Computed values

* beta-RuP4 [P-1, No. 2], (001) slab, d_slab = 18.6 Å: PBE calculated energy band gap 0.4 eV; vs experiment: bulk RuP4 (h, triclinic, P-1): band gap = 0.64 eV (powder, 400 to 550 K, thermal gap, twice the resistivity activation energy, resistivity vs temperature)
* Hf3Ge2 [P4/mbm, No. 127], arsenic dopant on a germanium site, 1 out of 12: LAK mean density of states in a window of roughly ±0.4 eV centred on EF 0.513 states/eV per atom
* Nb8As7P [P1, No. 1]: PET-OMAD-S (machine-learned potential) volume 17 Å³ per atom
* HgZnSe2 [P3m1, No. 156], (11-20) slab, d_slab = 8.3 Å: PBEsol E_vac − E_CBM 4.4 eV
* Cd4Zn2S3Se3 [P3m1, No. 156], neutral vacant selenium site (next to 4 Cd), 36-atom cell, μi = μi(pure element): PBEsol ΔEf 2.2 eV
* hcp Ir [P63/mmc, No. 194], (10-10) slab, d_slab = 14.1 Å: r2SCAN mean density of states in a window of roughly ±0.2 eV centred on EF 1.264 states/eV per atom
* W3Ta2MoB2P2 [Pm, No. 6]: PBE volume 13 Å³ per atom
* MoPb2 [P6422]: PBEsol a-axis length 5.437 angstrom, c-axis length 7.571 angstrom, theoretical density 13.12 g/cm^3, average nearest-neighbor distance 2.960 angstrom, shortest nearest-neighbor distance 2.960 angstrom
* LiH [Fm-3m, No. 225], (110) slab, d_slab = 5.6 Å: PBEsol extent of the slab's atomic coordinates along the surface normal 4.184 angstrom
* CaF2-type CoSi2, (111) slab, d_slab = 6.1 Å: LDA vacuum work function 5.3 eV; vs experiment: CoSi2 (Fm-3m): work function = 4.4 eV
* Sr2F3Cl [R3m, No. 160]: PBEsol+D3(BJ) (remark: doubtful) harmonic average of the effective mass of holes over crystal directions 2.658 m_0
* Cs4BiNbBr4Cl8 [C2/m, No. 12]: MACE-MPA-0 (machine-learned potential) highest Γ-point phonon frequency of the simulation cell 334.4 cm⁻¹, energy relative to the composition-weighted average of Cs4BiNbBr12 and Cs4BiNbCl12 in their R-3m forms -0.523 meV per atom
* MgC2 [I4/mmm, No. 139], (001) slab, d_slab = 14.1 Å: PBEsol IP 6.6 eV
* ZrGeSi4N8 [Pm]: LDA harmonic average of the effective mass of holes over crystal directions 1.166 m_0
* Ga3SeS2 [C2/m], sheet, 3 layers: PET-OMat-S+D3(BJ) (machine-learned potential) cleavage energy Ecl 0.3 J m⁻²
* L12 Zr3Al: PBEsol volume 20 Å³ per atom; vs experiment: volume = 21.18 Å³/atom (diffraction)